We ran DFT-HSE06 on SrCaZrTiO6 [P-42c, tetragonal] (+2% axial strain in the [001] direction) and found that its theoretical VBM–CBM gap is 4.41 eV.

We ran HSEsol on h-ScN [P63/mmc] and found that its theoretical VBM–CBM gap is 1.36 eV. As measured, ScN (Fm-3m) has a band gap of 0.9 eV.

We ran PBE0 on palladium diphosphide (PdP2) [C2/c, monoclinic] and found that its theoretical VBM–CBM gap is 1.50 eV. When PdP2 (C2/c) is measured, the band gap is 0.65 eV.

When NiBN2 [P-6m2, hexagonal] is calculated with r2SCAN+rVV10, the theoretical VBM–CBM gap is 0.00 eV.

When InGaS3 [R3c, rhombohedral] ([11-20], [1-100] shear strain component = +3%) is calculated with HSE06@PBE (remark: doubtful: the step to a band edge, which was taken from another method's bands, may not hold here), the theoretical VBM–CBM gap is 0.93 eV. As measured, unstrained InGaS3 (P61) has a band gap of 2.73 eV (imaging spectroscopic ellipsometry).

When InAlN2 [P3m1, trigonal] is calculated with rSCAN, the theoretical VBM–CBM gap is 1.02 eV. Measurements on Al0.5In0.5N (alloy, wurtzite, P63mc) find an optical gap of 2.56 eV (film, sputtered on sapphire, degenerate n-type 10^20-10^21 cm-3, Burstein-Moss shifted).

When CsCl-type CsBr [Pm-3m] is calculated with AM05, the theoretical VBM–CBM gap is 4.38 eV. Experiment gives it a band gap of 7.18 eV.

When MgGeO3 [C2/m] is calculated with HSE06@PBE, the theoretical VBM–CBM gap is 4.45 eV. Measurements on MgGeO3 (Pbca) find an optical gap of 5.68 eV (polycrystal, 295 K, diffuse reflectance).

We ran DFT-PBEsol on MnCoNi6 [C2/m, monoclinic] (-1% biaxial strain parallel to (001)) and found that its theoretical VBM–CBM gap is 0.00 eV.

We ran DFT-PBEsol on tetragonal lithium indate (-2.4% biaxial strain parallel to (001)) and found that its theoretical VBM–CBM gap is 1.81 eV. As measured, unstrained LiInO2 (tetragonal, I41/amd) has a band gap of 4.0 eV (powder, UV-vis diffuse reflectance).

When hexagonal boron nitride (+1.5% biaxial strain parallel to (0001)) is calculated with GW (G₀W₀@PBEsol), the theoretical VBM–CBM gap is 4.92 eV. As measured, unstrained BN (h-BN, P63/mmc) has a band gap of 5.97 eV (approximate).

When Li2TaNbO6 [Amm2, orthorhombic] (+1.5% biaxial strain parallel to (100)) is calculated with GW (G₀W₀@PBEsol), the theoretical VBM–CBM gap is 5.75 eV.

We ran HSE06@PBE on wurtzite zinc monosulfide and found that its theoretical VBM–CBM gap is 3.48 eV. Experiment gives ZnS (P63mc) a band gap of 3.91 eV (2H, 2 K, gap at Gamma).

We ran DFT (LDA) on orthorhombic LaScO3 [Pnma] and found that its theoretical VBM–CBM gap is 3.92 eV. In the lab, LaScO3 (Pnma) shows a band gap of 6.0 eV (onset of optical conductivity).

When ruthenium diselenide (RuSe2) [Pnnm, orthorhombic] is calculated with GW (G₀W₀@PBE), the theoretical VBM–CBM gap is 0.59 eV. In the lab, RuSe2 (Pa-3) shows a band gap of 0.76 eV (single crystal, optical absorption).

We ran HSEsol on SnSeS [P1, triclinic] (+0.5% biaxial strain parallel to (001)) and found that its theoretical VBM–CBM gap is 1.31 eV. When SnSeS (alloy, P-3m1) is measured, the band gap is 1.59 eV (nanostructure, diffuse reflectance).

We ran optB88-vdW on elemental cadmium (Cd) [I4/mmm, tetragonal] and found that its theoretical VBM–CBM gap is 0.00 eV. In the lab, Cd (P63/mmc) shows a band gap of 0 eV (a metal, no gap).

We ran DFT-r2SCAN on rocksalt tantalum(IV) carbide and found that its theoretical VBM–CBM gap is 0.00 eV.

We ran PBE+D3(BJ) on Mo4S3Se5 [P3m1, trigonal] (P3m1 chemical order, 15% hetero-pairs) and found that its theoretical VBM–CBM gap is 0.46 eV.

When NaCaBr3 [Pm-3m, cubic] is calculated with DFT (LDA), the theoretical VBM–CBM gap is 2.84 eV.

We ran DFT (LDA) on GaB3N2P2 [P-6m2, hexagonal] (constrained to the AlB3N2P2 lattice) and found that its theoretical VBM–CBM gap is 0.54 eV.

We ran HSE06@PBE on SiGe [Pm] (+1% biaxial strain in the (001) plane) and found that its theoretical VBM–CBM gap is 0.82 eV. Measurements on Si0.5Ge0.5 (alloy, amorphous) find an optical gap of 1.45 eV (film, hydrogenated a-Si,Ge:H, about 50 at.% Ge, glow discharge, Tauc plot).

We ran DFT-HSE06 on PbAs2O6 [P-31m, trigonal] and found that its theoretical VBM–CBM gap is 3.69 eV.

When hexagonal diamond (carbon) is calculated with DFT-HSE06, the theoretical VBM–CBM gap is 4.51 eV. When C (phase not stated) is measured, the band gap is 5.5 eV (293 K, insulating carbon).